Calculated properties

[PBEsol, from the optical spectrum] Ag₂Te₃Se [P3̄m1, #164], wavelength: 633, thickness: 10: free-carrier plasma energy = 4.39 eV
[r²SCAN+rVV10] KBaSb [F4̄3m, #216]: computed Kane energy EP of the lowest direct interband transition = 0.18 eV
[r²SCAN+rVV10] Hg₃ZrSe₂Br₆ [C2/c, #15]: computed Kane energy EP of the lowest direct interband transition = 0.17 eV
[PBEsol, quasi-harmonic to first order] GdCo3B2 [P6/mmm]: mean linear thermal expansivity at room temperature calculated with the PBEsol functional = 8.2 ppm/°C, average αL (PBEsol, 300–1000 K) = 9.6 ppm/°C, average Grüneisen parameter at room temperature (PBEsol) = 1.62, αV BT (300 K, PBEsol) = 5.32 MPa/K, PBEsol linear CTE along a at room temperature = 4.0 ppm/°C, PBEsol thermal expansion coefficient of lattice parameter b at room temperature = 4.0 ppm/°C
[r²SCAN+rVV10] Sr₂Nb₅O₉ [P4/mmm, #123]: formation enthalpy = -2.85 eV/atom
[PBEsol, from the optical spectrum] SrCa2Pd [Cmcm], wavelength: 532, thickness: 10: free-carrier plasma energy = 2.39 eV
[DFT (r2SCAN)] ScGaO₃ [P6₃/mmc, #194]: D_calc = 4.92 g cm⁻³, formation energy ΔEcp relative to the most competing phases = 14 meV/atom, cohesive energy per atom = 6.04 eV/atom
[DFT (r2SCAN)] Pt2Zn [I4/mmm]: mean atomic volume = 14.5 Å³/atom
[DFT (r2SCAN)] Na2Nb4O11 [P1]: mean atomic volume = 12.8 Å³/atom; vs measured: Na2Nb4O11 (C2/c): volume = 12.01 Å³/atom (diffraction)
[DFT (r2SCAN)] LiZn₄As₃ [Ibca, #73]: net magnetization = 0.00 Bohr magnetons per atom
[r²SCAN+rVV10] NiPdSb₂ [P3̄m1, #164]: net magnetization = 0.00 Bohr magnetons per atom
[DFT (r2SCAN)] Tl₂Si₂O₇ [C2/m, #12]: frequency shift per unit pressure of the highest Gamma-point phonon = 5.26 cm⁻¹ per GPa, −∂ln ω/∂ln V of the highest-frequency phonon at Γ = 0.65, pressure coefficient of the highest-frequency Raman-active mode = 7.18 cm⁻¹ per GPa, minimum Grüneisen parameter of zone-center modes above 50 cm⁻¹ = -2.37, bulk modulus B under hydrostatic conditions = 139 GPa, ω_max(Γ) without LO-TO splitting = 1117 1/cm